Calculated properties

Ca2N (R-3m) by MACE-MPA-0 (machine-learned potential) → volume 23.5 Å³ per atom; vs experiment: volume 24.02 Å³/atom (298 K, diffraction)
monoclinic Ge1 Mo2 Si5 W1 (Cm) by DFT (PBE) → volume 14.0 Å³ per atom
cubic Ga1 In3 N4 (P-43m) by DFT (PBE) → volume 14.9 Å³ per atom
wurtzite MgTe (P6$_3$mc) by DFT (PBEsol) → volume 33.4 Å³ per atom; vs experiment: volume 33.00 Å³/atom (diffraction)
monoclinic Al1 As2 Bi2 Ga3 (Cm) by PET-MAD-S 1.6+D3(BJ) (machine-learned potential) → volume 26.7 Å³ per atom
orthorhombic Nb1 O4 Ru1 (Cmmm) by DFT (PBEsol) → volume 11.0 Å³ per atom
trigonal Au1 Cu3 Sn4 (P-3m1) by DFT (PBE) → volume 20.4 Å³ per atom
trigonal Re1 S1 Se1 (P-3m1) by PBE+D3(BJ) → volume 17.9 Å³ per atom
La6AlAs (P4/mmm) by DFT (PBE) → volume 29.9 Å³ per atom
TaB (Fm-3m) by DFT (PBE) → volume 12.1 Å³ per atom; vs experiment: TaB (Cmcm): volume 11.21 Å³/atom (diffraction)
PbHgTe2 (P3m1) by PET-MAD-S 1.6+D3(BJ) (machine-learned potential) → volume 38.2 Å³ per atom
monoclinic Al5 Ga1 P1 Sb5 (Pm) by DFT (PBE) → volume 28.4 Å³ per atom
tetragonal Co6 Fe1 Mn1 Ni6 Pt2 (I-42m) by DFT (PBEsol) → volume 11.2 Å³ per atom
hexagonal Fe1 Pb1 Th1 (P-62m) by DFT (r2SCAN) → volume 23.4 Å³ per atom
monoclinic C6 Ge1 Si4 Sn1 (Cm) by GFN1-xTB (tight binding) → volume 11.7 Å³ per atom
tetragonal Au1 Na2 (I4/mcm) by SevenNet-l3i5 (machine-learned potential) → volume 26.1 Å³ per atom; vs experiment: volume 25.31 Å³/atom (diffraction)
InGa2As3 (Imm2) by SevenNet-0 (machine-learned potential) → volume 25.6 Å³ per atom
cubic Hg1 Te1 (F-43m) by DFT (PBEsol) → volume 34.6 Å³ per atom; vs experiment: volume 33.50 Å³/atom (diffraction)
orthorhombic O4 Sn1 V1 (Cmmm) by DFT (r2SCAN) → volume 11.0 Å³ per atom
tetragonal Cs1 K1 Nb2 O6 (P4/mmm) by MACE-MPA-0 (machine-learned potential) → volume 14.0 Å³ per atom
orthorhombic Ba1 O1 S1 Zn1 (Cmcm) by optB88-vdW → volume 20.0 Å³ per atom; vs experiment: volume 19.47 Å³/atom (240 K, diffraction)
Ti8CN3 (C222) by DFT (PBE) → volume 13.0 Å³ per atom
hexagonal Al1 B5 N6 (P-62m) by r²SCAN+rVV10 → volume 9.5 Å³ per atom
B2 RuAl by revTPSS → volume 13.2 Å³ per atom; vs experiment: volume 13.39 Å³/atom (diffraction)
rhombohedral Al1 In1 Mg1 O4 (R3m) by DFT (r2SCAN) → volume 11.1 Å³ per atom
trigonal Co2 Fe1 (P-3m1) by MEAM (force field) → volume 11.4 Å³ per atom
trigonal Mg1 O12 Sn2 Zn9 (P31m) by DFT (PBEsol) → volume 12.8 Å³ per atom
ScIn3N4 (Pm-3m) by DFT (PBE) → volume 13.0 Å³ per atom
anti-NiAs-type RhB by MACE-MPA-0 (machine-learned potential) → volume 10.2 Å³ per atom
ilmenite CdTiO$_3$ (R-3) by SevenNet-0 (machine-learned potential) → volume 12.3 Å³ per atom; vs experiment: volume 11.85 Å³/atom (diffraction)
monoclinic Hf1 Se4 Zr1 (C2/m) by PET-MAD-S 1.6+D3(BJ) (machine-learned potential) → volume 25.3 Å³ per atom
Se1 Zn1 by rSCAN → volume 22.6 Å³ per atom; vs experiment: volume 22.76 Å³/atom (diffraction)